Computed values

Within HSE06+D3, high-temperature germanium(IV) sulfide is found to have a calculated band gap of 3.50 eV. Experimentally, GeS2 (phase not stated) has a band gap of 3.4 eV.
FeSi-type rhenium monosilicide was studied in revPBE+D3, where its formation energy equals -0.46 eV per atom. As measured, ReSi (P213) has a formation enthalpy of -52.7 kJ/mol, or -0.273 eV/atom (298 K).
half-Heusler MnNiSb (F-43m) was studied in AM05, where its volume equals 16.4 Å³ per atom. Experiment gives it a volume of 17.29 Å³/atom (diffraction).
Ca4LaO(BO3)3 (Cm) was studied in vdW-DF2, where its volume equals 13.6 Å³ per atom. Measurements on it find a volume of 13.01 Å³/atom (diffraction).
Na3WO4Cl (No. 129) was studied in HSEsol, where its lattice constant a equals 7.444 Å and its lattice constant c equals 5.296 Å. As measured, it has a = 7.518, c = 5.36 Å (293 K, diffraction).
Within DFT-LDA, TlInP2Se6 (No. 2) is found to have a formation energy of -0.24 eV per atom.
tetragonal zircon BVO was studied in vdW-DF-cx, where its bulk modulus equals 120 GPa. In experiments on BiVO4 (C2/c), the bulk modulus is 150 GPa.
iron monoaluminide (FeAl) (No. 221) was studied in r2SCAN-L, where its spin moment of Fe equals 1.42 μB. Experimentally, FeAl (Pm-3m) has an ordered moment of 0 μB (for Fe).
Within rev-vdW-DF2, ScCl3 (R-3) is found to have a formation energy of -2.32 eV per atom. Measurements on ScCl3 (R-3) find a formation enthalpy of -930 kJ/mol (298 K, thermochemical tables).
Within rVV10, chalcopyrite AgGaSe2 (I-42d) is found to have a formation energy of -0.40 eV per atom. In experiments on it, the formation enthalpy is -239.4 kJ/mol, or -0.6203 eV/atom (298 K, EMF).
Within r2SCAN meta-GGA, osmium dioxide (OsO2) (No. 136) is found to have a spin moment of Os of 0.00 μB.
mullite-type Bi2Fe4O9 was studied in BLYP, where its formation energy equals -1.36 eV per atom.
LiNb3O8 (P21/c) was studied in r2SCAN+D4, where its static dielectric constant equals 33.8. When it is measured, the static permittivity is 34.
Within AM05, Cs2KMnF6 (No. 225) is found to have a spin moment of Mn of 3.15 μB.
Within r2SCAN0, Zn2GeO4 (R-3) is found to have a lattice constant a of 14.179 Å and a lattice constant c of 9.472 Å. Experiment gives it a = 14.19, c = 9.46 Å (R-3).
barite (barium sulfate) was studied in r2SCAN0, where its lattice constant a equals 8.851 Å, its lattice constant b equals 5.447 Å and its lattice constant c equals 7.141 Å. As measured, it has a = 8.879, b = 5.454, c = 7.154 Å (diffraction, on the paper's own axes).